Calculated properties

At the r2SCAN+rVV10 level, CrScBiO₇ in P3̄ shows a V/N of 14.2 Å³ per atom.
At the r2SCAN+U+rVV10 level, a VO₂F(111) slab in C2/c shows a surface energy of 0.33 J m⁻².
According to DFT (PBEsol), VNbTa₆P₈ in Pmm2 has a calculated energy band gap of 0.00 eV.
According to DFT (PBEsol), NaAuIn3Pb in Cmcm (compare: mixture) has a volume calculated with the PBEsol functional of 25.16 Å³ per atom and a PBEsol formation energy of -0.185 eV atom⁻¹.
At the r2SCAN meta-GGA level, FeRuIrGe in F-43m shows a calculated energy band gap of 0.00 eV.
According to HSE06 hybrid DFT, chalcopyrite MgSiP₂ has a calculated energy band gap of 1.99 eV. As measured, it has a band gap of 2.03 eV (chalcopyrite, 298 K, pseudodirect, E perpendicular to c, photoconductivity).
According to r2SCAN+rVV10, CsMg4P3 in P4/mmm has an area-averaged γ of the equilibrium crystal shape (ECS) of 0.56 J m⁻², a Wulff area ratio A_{hkl}/A_total for the dominant form of 57 %, a flatness of the equilibrium crystal shape of 2.07, a particle elongation (Gibbs–Wulff construction) of 1, a sphericity of the equilibrium crystal shape of 0.84 and a nanoparticle formation energy (size 5 nm) of -0.689 eV atom⁻¹.
At the DFT (PBEsol) level, YLaO₂ in R3̄m shows an enthalpy of formation of -2.90 eV atom⁻¹.
According to an estimate of Ce³⁺'s light (PBEsol ΔSCF and a learned potential's force constants), YCa₂B₂N₄Cl in P3̄m1 has a Ce(III) luminescence Stokes shift (est.) of 0.24 eV and an estimated FWHM of each of the two Ce³⁺ emission bands at room temperature of 218 meV.
At the r2SCAN meta-GGA level, NiMg₃Li₂ in P3̄m1 shows a net spin moment of 0.00 Bohr magnetons per atom.
At the r2SCAN meta-GGA level, the (114) surface of HfPt5Al2 in I4/mmm shows a workfunction of 4.96 eV.
According to r2SCAN meta-GGA, TiO₂(B) in C2/m has an enthalpy of formation of -3.33 eV atom⁻¹. When TiO2 (phase not stated) is measured, the formation enthalpy is -939.7 kJ/mol (298.15 K).
According to r2SCAN+U+rVV10, CoHPO3 in R-3 has a ρ of 3.56 g cm⁻³ and a signed distance to the hull of all other phases (positive above) of 41 meV per atom.
According to r2SCAN meta-GGA, a Sn₂Ni₃Mn(101̄2) slab in P3̄m1 has a workfunction of 4.39 eV.
At the r2SCAN meta-GGA level, RbSm3Hf4Sb2Te2O24 in P-3 (remark: 4f moments left out) shows a net spin moment of 0.00 Bohr magnetons per atom.
At the r2SCAN+U level, Ti₃Rh₂Cl₁₈ in I4₁22 shows a G of 9 GPa and a Young's modulus (Y) of 23 GPa.
At the r2SCAN meta-GGA level, the (10-11) surface of Li2BaMg2Si2 in R-3m (remark: on (10−11), N next to Ba and Mg, H to Ba and Si) shows an E_a(NH₃(g) dissociative adsorption, r2SCAN) of 0.13 eV, a kinetic barrier to dissociation of surface-bound NH₃ with the r2SCAN meta-GGA of 0.80 eV and a transition-state energy E_TS for dissociative adsorption of NH₃ (r²SCAN) of 0.13 eV.
At the r2SCAN+rVV10 level, Al₄Cd₅S₁₁ in C2 shows an enthalpy of formation of -1.02 eV atom⁻¹.
According to r2SCAN+U, scaled to measurement, MgLiSbO₄ in I4̄ has an E_em(Mn²⁺) from r²SCAN+U of 2.49 eV.
According to r2SCAN meta-GGA, a FeB(410) slab in Pnma has a surface energy of 2.11 J m⁻².
At the r2SCAN+rVV10, against HSE06's band edges level, a substitutional arsenic impurity at the selenium site (As_Se) in InNaSe₂ in R3̄m shows an E_C − E_D of 1.09 eV, a defect acceptor level above the valence band edge of 0.76 eV, a depth of the deepest CTL from the closest band edge of 0.76 eV, an acceptor-related emission peak energy of 0.66 eV and a classical carrier capture barrier ΔE_b of 0.26 eV.
According to r2SCAN meta-GGA, a VZr₂Si₂(201) slab in P4/mbm has a workfunction of 4.12 eV.
At the r2SCAN+rVV10 level, the neutral bismuth vacancy (V_Bi) in Bi₂SCl₄ in P2₁/m shows a total magnetic moment change ΔM upon vacancy formation of 1 μ_B.
At the r2SCAN meta-GGA level, In₃KC₂ in Immm shows a ρ of 4.81 g cm⁻³, a signed distance to the hull of all other phases (positive above) of 40 meV per atom, an E_coh of 4.02 eV atom⁻¹ and a density of states at the Fermi level of 0.26 per eV per atom.